{"compound": "sodium chlorate (NaClO₃)", "space_group": "P2₁3", "method": "r2SCAN+rVV10", "E_f [eV/atom]": -0.80, "experiment": "formation enthalpy -365.8 kJ/mol, or -0.7582 eV/atom (298.15 K, National Bureau of Standards evaluation of thermochemical measurements)"}
{"compound": "cesium (Cs)", "space_group": "Im-3m", "method": "r2SCAN+D3", "shear modulus (isotropic average) [GPa]": 0.708, "E (polycrystalline average) [GPa]": 1.89, "polycrystalline Poisson's ratio ν": 0.336, "c11 [GPa]": 2.3, "c12 [GPa]": 1.7, "c13 [GPa]": 1.7, "experiment": "shear modulus 0.65 GPa (bcc), Young's modulus 1.7 GPa, Poisson's ratio 0.295 (bcc, 298 K), C11 2.47 GPa (bcc), C12 2.06 GPa (cubic, single crystal, 78 K)"}
{"compound": "HoIr", "space_group": "Pm-3m", "method": "DFT-PBEsol", "mean atomic volume [Å³/atom]": 19.0, "experiment": "volume 19.36 Å³/atom (diffraction)"}
{"compound": "spinel cadmium chromium selenide", "method": "DFT-HSE06", "remark": "of the electrons alone, at long wavelengths", "refr. index": 2.96, "birefringence Δn": 0.000, "experiment": "refractive index 3.02 (spinel, 298 K)"}
{"compound": "CeIn₃", "space_group": "Pm-3m", "method": "r2SCAN+D3", "remark": "in its own antiferromagnetic order", "net spin moment [μB per atom]": 0.00}
{"compound": "zincblende indium antimonide", "space_group": "F-43m", "method": "MS2", "remark": "without LO-TO splitting", "highest optical phonon frequency at Γ [cm-1]": 172, "experiment": "highest zone-centre phonon 184.8 cm⁻¹"}
{"compound": "α-beryllium hydride", "method": "r2SCAN0, Reuss's bound, as under hydrostatic pressure", "incompressibility [GPa]": 26}
{"compound": "alpha-MnMoO4", "space_group": "C2/m", "method": "PBE0", "m_spin(Mn) [μB]": 4.20}
{"compound": "B2 TiOs", "space_group": "Pm-3m", "method": "PET-OMATPES (a learned potential that was trained on r2SCAN), at its own relaxed structure and not DFT's", "E_f [eV/atom]": -0.84}
{"compound": "EuCdGeSe4", "space_group": "Ama2", "method": "DFT-HSE06", "remark": "in its own antiferromagnetic order", "net spin moment [μB per atom]": 0.00}
{"compound": "C14 TiCr₂", "space_group": "P6₃/mmc", "method": "vdW-DF3-opt2", "m_spin(Ti) [μB]": 0.00, "m_spin(Cr) [μB]": 0.00}
{"compound": "B4 zinc oxide", "method": "RPBE", "highest Γ-point phonon frequency including LO-TO splitting [cm-1]": 505, "experiment": "zone-centre LO phonon 72 meV (wurtzite)"}
{"compound": "Cs₂Ba₃(P₂O₇)₂", "space_group": "P2₁2₁2₁", "system": "on the r2SCAN structure", "method": "DFT-HSE06", "theoretical direct band gap [eV]": 6.59}
{"compound": "bismuth germanate (Bi₄Ge₃O₁₂)", "space_group": "I-43d", "method": "DFT-PBEsol", "shear modulus (isotropic average) [GPa]": 43.1, "E (polycrystalline average) [GPa]": 103, "polycrystalline Poisson's ratio ν": 0.194, "c11 [GPa]": 117, "c12 [GPa]": 25.4, "c13 [GPa]": 25.4, "experiment": "C11 115.8 GPa (single crystal, 298 K), C12 27 GPa (single crystal, 298 K)"}
{"compound": "rocksalt neodymium nitride", "method": "RPBE", "E_f [eV/atom]": -1.18, "experiment": "formation enthalpy -73 kcal/mol (NaCl type)"}
{"compound": "RbBiGeS4", "space_group": "P21/c", "system": "on the r2SCAN+rVV10 structure", "method": "G₀W₀@HSE06", "theoretical direct band gap [eV]": 3.25}
{"compound": "B35 iron germanide", "method": "MS2", "E_f [eV/atom]": -0.17}
{"compound": "Na₂CdGe₂Se₆", "space_group": "Cc", "method": "optB86b-vdW", "E_f [eV/atom]": -0.58}
{"compound": "scheelite-type PWO", "method": "PET-MAD (a learned potential that was trained on r2SCAN), at its own relaxed structure and not DFT's", "mean atomic volume [Å³/atom]": 15.0, "experiment": "volume 14.81 Å³/atom (290 K, diffraction)"}
{"compound": "vanadium(III) oxychloride (VOCl)", "space_group": "Pmmn", "method": "MS2", "mean atomic volume [Å³/atom]": 17.6, "experiment": "volume 16.44 Å³/atom (diffraction)"}
{"compound": "iron chromite (FeCr₂O₄)", "space_group": "Fd-3m", "method": "HSE06+D3", "remark": "D3 may have made this false; in its own antiferromagnetic order", "net spin moment [μB per atom]": 0.00, "experiment": "saturation moment per atom 0.12 μB (spinel, 4 K)"}
{"compound": "Ni₃Sn₄", "space_group": "C2/m", "method": "HSE06+D3", "c33 [GPa]": 206, "c44 [GPa]": 87.4, "c66 [GPa]": 59.8}
{"compound": "cryolite-type potassium hexafluoroyttrate", "space_group": "P2₁/c", "method": "revPBE", "remark": "the highest polar mode's", "zone-center TO phonon frequency [cm-1]": 372}
{"compound": "fcc nickel", "method": "r2SCAN+rVV10", "lattice parameter along the a axis [Å]": 3.466, "experiment": "a = 3.524 Å (fcc)"}
{"compound": "orthorhombic beryllium silicon nitride", "space_group": "Pna2₁", "method": "DFT-r2SCAN", "cohesive energy [eV/atom]": 5.90}
{"compound": "aluminium oxyhydroxide (AlO(OH))", "space_group": "Pmn2₁", "method": "optB88-vdW", "shear modulus (isotropic average) [GPa]": 138, "E (polycrystalline average) [GPa]": 323, "polycrystalline Poisson's ratio ν": 0.171, "c11 [GPa]": 407, "c12 [GPa]": 71.1, "c13 [GPa]": 96.7, "experiment": "shear modulus 145.2 GPa (single crystal, Brillouin scattering)"}
{"compound": "spinel mercury chromium selenide", "method": "optB86b-vdW", "lattice parameter along the a axis [Å]": 10.810, "experiment": "a = 10.753 Å (spinel, 298 K)"}
{"compound": "zircon-type yttrium orthovanadate", "method": "revPBE+D3", "static dielectric constant": 12.2, "experiment": "static permittivity 9.9 (polycrystal, microwave dielectric measurement)"}
{"compound": "VCo₃", "space_group": "P6₃/mmc", "method": "r2SCANh", "m_spin(V) [μB]": 2.15, "m_spin(Co) [μB]": 1.76}
{"compound": "1T-zirconium disulfide", "method": "r2SCAN+D4", "lattice parameter along the a axis [Å]": 3.680, "c-axis lattice parameter [Å]": 5.934, "experiment": "a = 3.687, c = 5.862 Å (hexagonal)"}
{"compound": "copper iron sulfide (CuFeS₂)", "space_group": "I-42d", "method": "DFT-HSE06", "remark": "in its own antiferromagnetic order", "net spin moment [μB per atom]": 0.00}
{"compound": "chalcopyrite copper indium telluride", "method": "optB88-vdW", "longitudinal sound speed [km/s]": 3.44, "transverse acoustic velocity [km/s]": 1.78, "T_Debye [K]": 186, "experiment": "longitudinal speed of sound 3.516 km/s (polycrystal, 295 K, ultrasonic pulse-echo), transverse speed of sound 1.85 km/s (at room temperature, by ultrasonic pulse-echo, on a polycrystal), Debye temperature 195.1 K (low-temperature limit)"}